Simulation summary

Crystal	Symmetry	System	Theory	Remark	Result	measured
intermetallic Pd8CuNiIn6	#139	-	PBEsol	-	density of states within about 0.4 eV of the Fermi level 0.497 states/eV per atom	-
intermetallic Au6In5Bi	#155	-	r²SCAN+SOC	-	density of states within about 0.4 eV of the Fermi level 0.356 states/eV per atom	-
intermetallic WTaCo8Al2	#156	-	PBEsol	-	density of states within about 0.4 eV of the Fermi level 1.249 states/eV per atom; spin polarisation near the Fermi level -8.65 %; largest spin moment on one atom 0.786 μB	-
intermetallic SrPd6Bi	#65	using the CaPd6Bi cell parameters	PBEsol	-	density of states within about 0.4 eV of the Fermi level 0.469 states/eV per atom	-
intermetallic Nb3VAu2	#6	-	MS-B86bl	-	density of states within about 0.4 eV of the Fermi level 0.703 states/eV per atom	-
cadmium tin sulfide (CdSn2S3)	#139	I4mm ordering	rev-vdW-DF2	-	density of states within about 0.4 eV of the Fermi level 0.088 states/eV per atom; energy relative to the I4/mmm order 0.000 meV/atom	-
Pt2BiSbAs2	#4	-	WC	-	density of states within about 0.4 eV of the Fermi level 0.204 states/eV per atom	-
Sb3Ga3N5As	P3m1	at 3 GPa	r²SCAN+D3(BJ)	-	density of states within about 0.4 eV of the Fermi level 0.213 states/eV per atom	-
cobalt aluminum silicide (Co2AlSi)	#225	antiferromagnetic order between adjacent (001) planes	PBEsol	doubtful	density of states within about 0.4 eV of the Fermi level 0.608 states/eV per atom	-
Sn3Sb2Se6	P-31m	-	PBEsol	-	density of states within about 0.4 eV of the Fermi level 0.181 states/eV per atom	-
scandium selenide (ScSe5)	#63	-	r²SCAN+D3(BJ)	-	density of states within about 0.4 eV of the Fermi level 0.352 states/eV per atom	-
Sr2N2S	#15	using the Ca2N2S cell parameters	vdW-DF2	-	density of states within about 0.4 eV of the Fermi level 0.546 states/eV per atom	-
intermetallic Sc3Ni2Cu	#164	-	HSE06	-	density of states within about 0.4 eV of the Fermi level 0.538 states/eV per atom	-
strontium manganese gallium oxide (Sr2MnGa2O6)	#166	at 5 GPa	LDA	-	density of states within about 0.4 eV of the Fermi level 0.088 states/eV per atom; spin polarisation near the Fermi level -69.95 %; largest spin moment on one atom 2.720 μB	-
Ge6Si5C3	#8	-2% axial strain in the [001] direction	AM05	-	density of states within about 0.4 eV of the Fermi level 0.062 states/eV per atom	-
NbSe2	P63/mmc	-1.5% uniaxial strain along [1-100]	rev-vdW-DF2	-	density of states within about 0.4 eV of the Fermi level 0.610 states/eV per atom; energy relative to the unstrained cell 2.098 meV/atom; uniaxial stress, positive in tension -2.061 GPa	-
CoAl6Ge2	P-62m	P-62m order with 42% unlike pairs	LDA	-	density of states within about 0.4 eV of the Fermi level 0.405 states/eV per atom	-
zirconium niobium rhenium sulfide (ZrNb2ReS8)	#156	[1-100], [11-20] shear strain component = +4.5%	v2-sregTM	-	density of states within about 0.4 eV of the Fermi level 0.556 states/eV per atom	-
intermetallic Pd3Zn8	#12	-	WC	-	density of states within about 0.4 eV of the Fermi level 0.255 states/eV per atom	-
triiron boride	#121	under biaxial strain of +3% in the (001) plane, other dimensions fixed	HISS	-	density of states within about 0.4 eV of the Fermi level 0.236 states/eV per atom; spin polarisation near the Fermi level -25.31 %; largest spin moment on one atom 3.075 μB	-
intermetallic HfPdAu6	#12	C2/m configuration, 83% heteroatomic pairs	HSE06	-	density of states within about 0.4 eV of the Fermi level 0.342 states/eV per atom	-
ordered TiTa0.5Nb0.5NiAl5	#139	-	GAM	-	density of states within about 0.4 eV of the Fermi level 0.750 states/eV per atom; spin polarisation near the Fermi level -0.39 %; largest spin moment on one atom 0.493 μB	-
intermetallic NbRu5CoAl5	#119	at 9 GPa	TASK	-	density of states within about 0.4 eV of the Fermi level 0.471 states/eV per atom	-
zirconium niobium vanadium nitride (ZrNb2VN4)	#10	ferromagnetic order	PBEsol	-	density of states within about 0.4 eV of the Fermi level 0.570 states/eV per atom; spin polarisation near the Fermi level 15.56 %; largest spin moment on one atom 0.603 μB	-
MnFe4Co2Pd	I4/mmm	-	r²SCAN	-	density of states within about 0.4 eV of the Fermi level 0.653 states/eV per atom; spin polarisation near the Fermi level -54.28 %; largest spin moment on one atom 3.198 μB	-
Hf3PtS4Te4	#10	-	revTPSS	-	density of states within about 0.4 eV of the Fermi level 0.284 states/eV per atom	-
intermetallic VAu4	#87	↑↑↓	LDA	-	density of states within about 0.4 eV of the Fermi level 0.791 states/eV per atom; spin polarisation near the Fermi level 24.27 %; largest spin moment on one atom 1.744 μB; energy relative to the parallel start -11.85 meV per V atom	VAu4 (I4/m): ordered moment 1 μB (for V, pulsed-field magnetization)
ordered Ti5Ta0.5Nb0.5	#12	+3.6% (001) biaxial strain	r²SCAN	-	density of states within about 0.4 eV of the Fermi level 1.566 states/eV per atom; energy relative to the unstrained cell 7.824 meV/atom; mean in-plane stress, positive in tension 2.186 GPa	-
NbMo3Se6Te2	P3m1	+1.6% biaxial strain in the (0001) plane	rev-vdW-DF2	doubtful: the average over energy may be far from the value at the Fermi level itself, and can even change the other way	density of states within about 0.4 eV of the Fermi level 0.258 states/eV per atom	-
intermetallic Ca2V2Ni11Pd	#139	at 2 GPa	r²SCAN	-	density of states within about 0.4 eV of the Fermi level 0.824 states/eV per atom	-
niobium platinum germanide (NbPtGe)	#62	-	HSE12s+SOC	-	density of states within about 0.4 eV of the Fermi level 0.443 states/eV per atom	-
indium tin selenide (In4SnSe8)	#160	+1.5% axial strain in the [1-100] direction	LDA	-	density of states within about 0.4 eV of the Fermi level 0.407 states/eV per atom	-